DFT results

Calculations on WSeS (P$\bar{6}$m2) with LDA yield a CBM effective mass of 0.56 m₀.

Calculations on cubic AlLaO$_3$ (Pm$\bar{3}$m) (biaxially strained by +4.5% in the (111) plane) with PBE yield a CBM effective mass of 0.63 m₀.

With RPBE, we obtain for an isolated sheet of SnPbS$_2$ a CBM effective mass of 0.20 m₀.

With PBE, we obtain for Hf4Sn2SiGeO16 (Pmmm) (+1% uniaxial strain along [010], other dimensions held) a CBM effective mass of 0.34 m₀.

With r2SCAN, we obtain for Pb3Hg3Sb2WO14 (P321) (remark: doubtful) a CBM effective mass of 1.00 m₀.

With mBJ, we obtain for Al$_2$AsP (R3m) a CBM effective mass of 0.37 m₀.

Calculations on ilmenite-type TiMnO$_3$ with PBEsol+U (remark: doubtful) yield a CBM effective mass of 3.01 m₀.

Calculations on Ge2SSe (P21/m) with rev-vdW-DF2 yield a CBM effective mass of 0.25 m₀.

Calculations on TaSbMo2O11 (R3m) with PBE (remark: doubtful) yield a CBM effective mass of 1.50 m₀.

Calculations on TiZrO$_4$ (Pmma) with r2SCAN yield a CBM effective mass of 0.78 m₀.

Calculations on In4Ga2P3As3 (Cm) with AM05 (remark: doubtful: the gap is so narrow that the bands may be inverted) yield a CBM effective mass of 0.03 m₀.

Calculations on Ge$_2$Si$_3$ (C2/m) (biaxially strained by +2.4% in the (001) plane) with LAK yield a CBM effective mass of 0.27 m₀.

With PBE, we obtain for TiHfO$_4$ (Pmn2$_1$) (10 GPa) (remark: doubtful) a CBM effective mass of 1.47 m₀.

With MS2, we obtain for α-AlLi$_3$H$_6$ (+3% uniaxial strain parallel to [0001]) a CBM effective mass of 0.64 m₀.

With PBEsol, we obtain for CaCO3 (Pnma) (remark: doubtful: the differences between the cells may be largely numerical noise or rounding) a CBM effective mass of 1.35 m₀.

With LDA, we obtain for Zr$_2$PbBaO$_6$ (Pmm2) (uniaxial [001] strain of +3%, laterally clamped) a CBM effective mass of 0.66 m₀.

With optB88-vdW, we obtain for NbTaO$_5$ (P2/m) (remark: doubtful) a CBM effective mass of 1.47 m₀.

With PBEsol, we obtain for Zr$_3$La$_4$O$_{12}$ (R$\bar{3}$) (biaxially strained by -0.5% in the (0001) plane) a CBM effective mass of 1.36 m₀.

Calculations on BiCuSeCl$_2$ (Cmcm) with r2SCAN+D3(BJ) yield a CBM effective mass of 0.40 m₀.

With PBE, we obtain for Al$_2$Ga$_3$InN$_6$ (P3m1) (biaxially strained by +2.25% in the (0001) plane) a CBM effective mass of 0.17 m₀.

With r2SCAN, we obtain for Hf$_2$ZrBa$_3$O$_9$ (P4/mmm) a CBM effective mass of 0.55 m₀.

With PBE, we obtain for Zn$_2$NBr (Pnma) (biaxially strained by +1.2% in the (100) plane) a CBM effective mass of 0.21 m₀.

With optB88-vdW, we obtain for Sn2ZrPbO6 (Fm-3m) a CBM effective mass of 0.27 m₀.

With rSCAN, we obtain for AlInScN$_3$ (I4mm) (remark: doubtful) a CBM effective mass of 0.36 m₀.

Calculations on ScBN$_2$ (R3) with PBE+D3(BJ) yield a CBM effective mass of 0.42 m₀.

Calculations on SiO$_2$ (Ima2) (biaxially strained by +1% in the (001) plane) with r2SCAN yield a CBM effective mass of 0.60 m₀. In experiments on SiO2 (amorphous), the electron mass is 0.5 m_e (film, tunnelling effective mass, thermally grown thin oxide, Fowler-Nordheim tunnelling).

With PBE, we obtain for InGaP2 (P3m1) a CBM effective mass of 0.07 m₀. In experiments on InGaP2 (alloy, F-43m), the electron mass is 0.092 m_e (film, optically detected cyclotron resonance).

With GLLB-SC, we obtain for ZnCdTe$_2$ (Cm) (biaxially strained by -3% in the (001) plane) a CBM effective mass of 0.10 m₀.

Calculations on AgLi3H8N4 (I-4) (+3% biaxial strain in the (001) plane, other dimensions held) with AM05 yield a CBM effective mass of 0.50 m₀.

With rSCAN, we obtain for TiRuTe (F-43m) (+4.5% biaxial strain in the (111) plane) a CBM effective mass of 0.72 m₀.

Calculations on Cu$_3$AuO$_2$ (R$\bar{3}$m) (2.5 GPa) with PBEsol yield a CBM effective mass of 0.70 m₀.

With PBEsol+D3(BJ), we obtain for CaB2I8 (P-3m1) a CBM effective mass of 0.39 m₀.